Computed values

Ca2CoWO6 in #14, ferromagnetic order / SOGGA / computed band gap 0.00 eV
C3H6N10Te3 in P1, at 2 GPa / r²SCAN / computed band gap 0.00 eV
TiV2AlC2 in P63/mmc / MACE-MPA-0 (machine-learned potential) / formation enthalpy -0.70 eV atom⁻¹
BaFe3O4 in Cmmm / PBEsol (remark: doubtful) / magnetic moment per atom 1.01 Bohr magnetons per atom
TaSn<sub>2</sub>Pt<sub>2</sub>Se<sub>10</sub> in #164, uniaxial strain ε = +1.6% along [1-100] / HSE06+D3(BJ) / mean density of states in a window of roughly ±0.4 eV centred on E<sub>F</sub> 0.158 states/eV per atom / strain energy 2.097 meV atom⁻¹ / axial stress under uniaxial loading (tensile positive) 1.963 GPa
MnCo3Pd2Ni2 in P-4m2 / PET-OMat-S (machine-learned potential) / lowest optical-branch frequency at the BZ center (negative for an imaginary mode) 111.2 1/cm
Ni<sub>2</sub>PdCuSn<sub>4</sub> in #164 / PBEsol / lowest optical-branch frequency at the BZ center (negative for an imaginary mode) 78.58 1/cm
β-tetrathiafulvalene (C<sub>6</sub>H<sub>4</sub>S<sub>4</sub>), at 1.5 GPa / r2SCAN+rVV10 / cell volume per atom 12.8 Å3/atom [experiment: C6H4S4 (P-1) at ambient pressure: volume = 14.46 Å³/atom (100 K, diffraction)]
NbRu<sub>3</sub>O<sub>8</sub> in #12, at 5 GPa / r²SCAN / a-axis length 9.141 Å / b-axis lattice constant 6.097 Å / unit cell dimension c 4.587 Å / volumetric mass density 6.810 g/cm^3 / average nearest-neighbor distance 1.953 Å / minimum distance from Nb to its nearest neighbors 1.970 Å
Ruddlesden–Popper K<sub>3</sub>Cd<sub>2</sub>F<sub>7</sub> / TM (remark: doubtful: it includes the strain energy of another functional's geometry) / formation enthalpy -2.55 eV atom⁻¹
Ta<sub>3</sub>Cr<sub>7</sub>FeAl in #156 / PBEsol / mean density of states in a window of roughly ±0.4 eV centred on E<sub>F</sub> 0.905 states/eV per atom
VZnGa2 in I-4m2, +1.2% uniaxial strain along [001] / r²SCAN / computed band gap 0.00 eV
Ba<sub>2</sub>ZnS<sub>3</sub> in #62, (001)-plane biaxial strain: +0.8% / PBEsol / cell volume per atom 26.0 Å3/atom [experiment: unstrained Ba2ZnS3 (Pnma): volume = 26.74 Å³/atom (diffraction)]
FeCo<sub>8</sub> in #139, uniaxial strain ε = +2% along [100] / PBEsol / mean density of states in a window of roughly ±0.2 eV centred on E<sub>F</sub> 1.058 states/eV per atom / spin polarisation of the electronic states near the Fermi level -69.83 % / maximum local spin moment 2.560 μ_B / strain energy 3.427 meV atom⁻¹ / axial stress under uniaxial loading (tensile positive) 5.107 GPa
HgZn2S2Se in P3m1 / MACE-MPA-0 (machine-learned potential) / bulk modulus B 54 GPa
Hf<sub>2</sub>ZrGeO<sub>8</sub> in #121 / MACE-MPA-0 (machine-learned potential) / cell volume per atom 11.1 Å3/atom
C<sub>16</sub>H<sub>22</sub>Br<sub>6</sub>F<sub>2</sub>N<sub>2</sub>Si in #2 / SevenNet-l3i5+D3(BJ) (machine-learned potential) / Voigt–Reuss–Hill shear modulus 3.29 GPa / aggregate Young's modulus Y (VRH) 8.95 GPa / Poisson's ratio from the Hill-averaged bulk and shear moduli 0.359
Fe<sub>3</sub>Co<sub>3</sub>Pd<sub>2</sub> in #69 / PBEsol / formation enthalpy 0.05 eV atom⁻¹
Nb<sub>3</sub>Ir<sub>2</sub>PdZnIn<sub>2</sub> in #38 / MACE-MPA-0 (machine-learned potential) / Voigt–Reuss–Hill shear modulus 63.45 GPa / aggregate Young's modulus Y (VRH) 169.0 GPa / Poisson's ratio from the Hill-averaged bulk and shear moduli 0.332 / longitudinal sound speed in the polycrystalline material 4.641 km s⁻¹ / transverse sound velocity v<sub>t</sub> of the polycrystalline aggregate 2.330 km s⁻¹ / Debye temperature from elastic wave velocities 303.7 K
NbMoTe<sub>4</sub> in #164 / r2SCAN+rVV10 / cell volume per atom 26.5 Å3/atom
Cd2SeTe in P3m1 / r²SCAN / single-crystal elastic constant C33 74.92 GPa / single-crystal elastic constant C44 11.92 GPa / Poisson's ratio from the Hill-averaged bulk and shear moduli 0.357 / longitudinal sound speed in the polycrystalline material 3.370 km s⁻¹ / transverse sound velocity v<sub>t</sub> of the polycrystalline aggregate 1.587 km s⁻¹ / Debye temperature from elastic wave velocities 167.5 K
GeO2 in Pbca, on the lattice of TiO2 / TPSS / median photon energy hν for optical transitions 8.322 eV
MgSnN2 in R-3m / PBEsol / single-crystal elastic constant C13 55.85 GPa / single-crystal elastic constant C33 340.4 GPa / single-crystal elastic constant C44 100.9 GPa / Poisson's ratio from the Hill-averaged bulk and shear moduli 0.206 / longitudinal sound speed in the polycrystalline material 7.248 km s⁻¹ / transverse sound velocity v<sub>t</sub> of the polycrystalline aggregate 4.412 km s⁻¹
Nb<sub>4</sub>ZrC<sub>3</sub> in #194 / r²SCAN / cell volume per atom 13.8 Å3/atom